DFT results

Q: What does DFT (PBEsol) give for monoclinic Pb5 S2 Se2 Te1 in C2/m?
A: The volume is 28.4 Å³ per atom.

Task: estimate the DFT (r2SCAN) result for tetragonal Hf1 Rh5 Y4 in P4/mmm (+1.5% uniaxial deformation along [001]).
Answer: volume 19.5 Å³ per atom

Q: What does PET-OMat-S (machine-learned potential) give for Hf3ZrPd4Ge4 in Pm (+1% biaxial strain in the (001) plane, other dimensions held)?
A: The energy relative to the unstrained cell is 3.508 meV/atom and the mean in-plane stress, positive in tension is 3.193 GPa.

Task: estimate the r2SCAN-L result for Fe2Ir4GaAl in P4/mmm.
Answer: formation energy -0.41 eV per atom

Task: estimate the SCAN+rVV10 result for monoclinic Cs8 S1 Se1 Te2 in P2/m (at the lattice parameters of Rb8SeSTe2).
Answer: theoretical smallest direct gap 2.180 eV

Q: What does DFT-LDA give for orthorhombic Bi1 Ca2 Na1 O5 in Immm?
A: The theoretical smallest direct gap is 1.315 eV.

Q: What does SevenNet-0+D3(BJ) (machine-learned potential) give for monoclinic Al2 Cu2 Ge1 Se8 Si1 in C2?
A: The lowest optical phonon at the zone centre (negative if imaginary) is 51.87 cm⁻¹.

When NbB (Cmcm) is measured, the band gap is 0 eV (B_f, a metal, no gap).
Task: estimate the rSCAN result for CrB-type niobium monoboride in Cmcm.
Answer: theoretical band gap 0.00 eV

Task: estimate the DFT (PBEsol) result for cubic Ag3 V1 in Pm-3m.
Answer: magnetic moment 0.86 μB per atom

Q: What does B3PW91 give for stillwellite-type lead borophosphate?
A: The onset of strong absorption (10 per μm) is 6.729 eV, the reflectance at 589 nm is 8.115 %, the refractive index at 589 nm is 1.797, the extinction coefficient at 589 nm is 0.000, the refractive index at 193 nm is 2.236 and the extinction coefficient at 193 nm is 0.003.

Q: What does DFT (PBEsol) give for TaMoCo5Pt in P4/mmm (remark: without LO-TO splitting)?
A: The highest zone-center phonon is 262 cm⁻¹.

In experiments on unstrained HgO (Pnma), the volume is 16.07 Å³/atom (diffraction).
Q: What does r2SCAN+D4 give for montroydite (mercury monoxide) in Pnma (-2.4% uniaxial deformation along [010])?
A: The volume is 16.1 Å³ per atom.

Q: What does DFT (PBEsol) give for monoclinic ordered Mg0.25Zn0.75O in Cm?
A: The lowest optical phonon at the zone centre (negative if imaginary) is 97.46 cm⁻¹.

Task: estimate the hybrid DFT (HSE06) result for trigonal C1 Hf4 P1 Si2 in P-3m1.
Answer: density of states within about 0.2 eV of the Fermi level 0.388 states/eV per atom, shear modulus (Hill average) 69.10 GPa, Young's modulus (Hill average) 180.7 GPa, elastic constant C11 202.7 GPa, elastic constant C12 113.1 GPa and elastic constant C13 135.6 GPa

Task: estimate the DFT (PBEsol) result for monoclinic Hf2 O8 Ti1 Zr1 in C2/m (remark: doubtful).
Answer: electron effective mass 1.05 electron masses

Q: What does PET-OMat-S+D3(BJ) (machine-learned potential) give for triclinic C18H4Cl4As4S4 in P-1 (-3% uniaxial deformation along [001])?
A: The energy relative to the unstrained cell is 1.221 meV/atom and the uniaxial stress, positive in tension is -0.757 GPa.